tetragonal YNi₄B₄ (P4₂/n) by r2SCAN -> energy of formation -0.44 eV per atom
trigonal MgZn₂O₃ (P3̄m1) by HSE06 -> calculated least direct gap 3.74 eV, density 5.86 g/cm³, energy above competing phases 87 meV/atom [measured: MgZn2O3 (alloy, P63mc): band gap 3.99 eV (film, optical transmission)]
trigonal BaGa₂H₂ (P3̄m1) by r2SCAN -> density 5.29 g/cm³, energy above competing phases -92 meV/atom, cohesive energy 3.03 eV/atom, states at Fermi level 0.04 per eV per atom
CsCl-type LaMg by PBEsol -> mean linear thermal expansion at 300 K in the full quasi-harmonic approximation by PBEsol 13.7 10⁻⁶/K, share of the other modes' expansion at 300 K that stiffening modes cancel, by PBEsol 2 %
orthorhombic ordered Cs₀.₂Na₀.₂Li₀.₆Cl (Amm2) by r2SCAN -> electronic permittivity 2.48, lowest optical vibration at Γ -90 cm⁻¹, highest vibration at Γ, with the longitudinal shift 441 cm⁻¹
orthorhombic GeSe by r²SCAN+rVV10 -> volume 23.4 Å³ per atom [measured: volume 22.57 Å³/atom (diffraction)]
tetragonal BaAcTe₂ (P4/mmm) by r²SCAN+rVV10 -> least plasma energy over polarisations 3.75 eV, share of sunlight that a flat surface absorbs 63 %, plasmonic quality −ε1/ε2 at 800 nm 0.20
hexagonal BaSnGe₄ (P6/mmm) by r²SCAN, from the optical spectrum -> plasma energy of the free electrons 7.44 eV
orthorhombic RbSnBr₃ (Imma) by HSE06 -> calculated least direct gap 1.35 eV
orthorhombic SrZn₂ (Imma), wavelength: 633, thickness: 10 by PBEsol -> least plasma energy over polarisations 3.52 eV, reflectance at 633 nm 68 %, plasmonic quality −ε1/ε2 at 633 nm 0.62, lightness L* 85, redness a* 0.00, yellowness b* 4
trigonal Cs₃BaSbTe (P3m1) by r²SCAN+rVV10 -> energy of formation -1.10 eV per atom
LiMnSe2 (P-3m1) by r2SCAN -> volume 19.0 Å³ per atom